Compound; Space group; System; experiment; Functional; V/N [A^3/atom]
Rh3Pu; Pm-3m; +1% biaxial strain parallel to (110); unstrained Rh3Pu (Pm-3m): volume = 16.11 Å³/atom (diffraction); DFT (PBEsol); 15